| compound | space group | case | method | remark | computed direct band gap [eV] | expt. |
|---|---|---|---|---|---|---|
| zincblende ZnSe | #216 | (110)-oriented surface, 6.1 Å film | HSE06@PBE | - | 2.827 | bulk ZnSe (cubic, F-43m): band gap = 2.8 eV |
| wurtzite ZnO | - | (10-10)-oriented surface, 8.5 Å film | GLLB-SC | - | 2.638 | bulk ZnO (hexagonal, P63mc): band gap = 3.3 eV |
| Janus SnSSe | - | - | r2SCAN+rVV10 | - | 1.616 | - |
| ordered Sn0.5Ge0.5Se0.25Te0.75 | #6 | free-standing 2D crystal, 2 layers | DFT-LDA | doubtful: the gap is so narrow that the bands may be crossed or inverted | 0.141 | - |
| ordered Sn0.25Si0.75 | #160 | (11-20)-oriented surface, 6.1 Å film, hydrogen-capped | DFT (PBE) | - | 1.461 | - |
| Mo1 Se1 Te1 | #164 | - | DFT-LDA | - | 1.225 | - |
| HfO2 | Pbca | (001) surface, 5.1 Å film | DFT-LDA | - | 3.044 | bulk HfO2 (monoclinic, P21/c): smallest direct gap = 5.61 eV (powder, 300 K, diffuse reflectance) |
| alpha-quartz SiO2 | #154 | - | HSE06 hybrid DFT | - | 7.972 | SiO2 (P42/mnm): optical gap = 8.75 eV (single crystal, 290 K, optical absorption threshold) |
| lead tin oxide (PbSnO2) | #129 | free-standing 2D crystal, 2 layers | HSE06@PBE | - | 3.082 | - |
| Pb3 S1 Se1 Te1 | #107 | - | DFT (PBEsol) | - | 0.370 | - |
| rutile GeO2 | - | (100)-oriented surface, 4.5 Å film | PBE+D3(BJ) | - | 2.631 | bulk GeO2 (rutile, P42/mnm): band gap = 4.6 eV (single crystal, spectroscopic ellipsometry) |
| lithium gallium selenide (LiGaSe2) | #160 | (11-20)-oriented surface, 4.1 Å film | DFT (PBE) | - | 2.616 | bulk LiGaSe2 (Pna21): band gap = 3.13 eV (295 K, optical transmittance) |
| hexagonal WO3 | P6/mmm | - | PBE0@PBE | - | 3.570 | WO3 (P21/c): smallest direct gap = 3.5 eV (direct optical gap, photoelectrochemical) |
| Bi1 Ge2 Sb1 Te5 | #8 | (010)-oriented surface, 6.1 Å film | r2SCAN meta-GGA | - | 1.073 | - |
| Al1 C1 Sc1 Te1 | #160 | (11-20)-oriented surface, 15.2 Å film | HSE03 | - | 0.959 | - |
| NaNbO3 | - | (10-11) film, about 9 Å thick, with Se for the outermost O | HSE06@PBE | - | 3.851 | - |
| 3R-CuInO2 | - | (11-20)-oriented surface, 6.7 Å film | HSE06 hybrid DFT | - | 1.442 | - |
| wurtzite GaN | - | (10-10)-oriented surface, 11.0 Å film | HSE06@PBE | - | 2.841 | bulk GaN (P63mc): band gap = 3.39 eV (300 K) |
| ilmenite-type MgGeO3 | #148 | - | HSE06@PBE | - | 5.463 | MgGeO3 (Pbca): optical gap = 5.68 eV (polycrystal, 295 K, diffuse reflectance) |
| chalcopyrite CuGaS2 | - | - | revPBE | - | 0.736 | band gap = 2.43 eV (chalcopyrite, direct) |
| Sn2PtS3Se3 | Cm | sheet, 2 layers | HSE06@PBE | - | 1.775 | - |
| scandium aluminum nitride (Sc2AlN3) | #164 | - | DFT-LDA | - | 1.744 | - |
| TiO2-II | - | (010)-oriented surface, 8.2 Å film | DFT (PBE) | - | 2.646 | bulk TiO2 (anatase, I41/amd): smallest direct gap = 3.98 eV (experiment quoted from earlier work) |
| aluminum gallium nitride (Al5GaN6) | #157 | (10-10)-oriented surface, 4.7 Å film | r2SCAN meta-GGA | - | 2.429 | - |
| PbFCl-type BaFI | - | (100)-oriented surface, 11.5 Å film | DFT (PBE) | - | 4.057 | - |
| aluminum oxide (Al2O3) | - | thin (0001)-oriented layer, about 9 Å thick, with In for the outermost Al | HSE06@PBE | - | 3.595 | - |
| β-GaSe | #194 | - | PBE+D4 | - | 0.841 | smallest direct gap = 1.97 eV (powder, diffuse reflectance) |
| ordered In0.75Al0.25P | #156 | (11-20)-oriented surface, 4.1 Å film | RPBE | - | 2.205 | In0.75Al0.25P (alloy, P63mc): band gap = 2.05 eV (nanostructure, 300 K, cathodoluminescence) |
| gallium niobium oxide (GaNbO4) | #119 | (100)-oriented surface, 7.6 Å film | DFT (PBE) | - | 3.218 | - |
| ordered MoS0.5Se1.5 | #11 | free-standing 2D crystal, 2 layers | GLLB-SC | - | 1.870 | - |
| thorite (ThSiO4) | - | (110)-oriented surface, 5.0 Å film | r2SCAN meta-GGA | - | 4.367 | - |
| ordered InSe0.5S0.5 | #160 | free-standing 2D crystal, 3 layers | LDA (VWN) | - | 0.762 | - |